First-principles data

At the SevenNet-l3i5 (machine-learned potential) level, GeNiPt₃Si₃ in #6 shows a bulk modulus B of 146 GPa. As measured, InN (Fm-3m) has a bulk modulus of 163 GPa (rock-salt, high-pressure phase, zero-pressure value, energy-dispersive XRD). At the DFT (PBE) level, rock-salt indium nitride shows a bulk modulus B of 159 GPa. Experiment gives ZrSiO4 (I41/amd) a bulk modulus of 229.3 GPa (single crystal, 295 K, Voigt-Reuss-Hill average of measured adiabatic elastic constants). According to PET-MAD-S 1.6 (machine-learned potential), zirconium silicate in #65 has a bulk modulus B of 251 GPa. According to RPBE, Sn2GeSi in P3m1 has a bulk modulus B of 46 GPa. At the MACE-MPA-0 (machine-learned potential) level, OPb₂S in #166 shows a bulk modulus B of 70 GPa. When WN (P-6m2) is measured, the bulk modulus is 342 GPa (powder, hydrostatic volume compression). At the DFT (r2SCAN) level, tungsten mononitride in #186 shows a bulk modulus B of 320 GPa. According to PET-OMat-S (machine-learned potential), AgCu₃Nb₂ in #166 has a bulk modulus B of 148 GPa. According to PET-OMat-S (machine-learned potential), AlAs₂In₆N₅ in #160 has a bulk modulus B of 88 GPa. At the DFT (PBEsol) level, rutile iridium oxide shows a bulk modulus B of 300 GPa. When Pd (fcc, Fm-3m) is measured, the bulk modulus is 187 GPa. At the EAM (force field) level, hcp palladium in #194 shows a bulk modulus B of 195 GPa. According to MACE-MPA-0 (machine-learned potential), Hf2CrCN2 in I4/mmm (remark: not the ground state) has a bulk modulus B of 250 GPa. According to MACE-MPA-0 (machine-learned potential), CoIrSi₄ in #166 has a bulk modulus B of 175 GPa. According to PET-OMat-S (machine-learned potential), Pb2Hg6SeSTe6 in R3m has a bulk modulus B of 28 GPa. According to PET-OMat-S (machine-learned potential), Mg2ZrSnS6 in R3 has a bulk modulus B of 67 GPa. At the SevenNet-0 (machine-learned potential) level, CuPt-ordered Ga₀.₅Al₀.₅As shows a bulk modulus B of 63 GPa. Experimentally, GeTe (R3m) has a bulk modulus of 36.7 GPa (resonant ultrasound spectroscopy at room temperature). According to DFT (PBE), α-germanium telluride has a bulk modulus B of 33 GPa.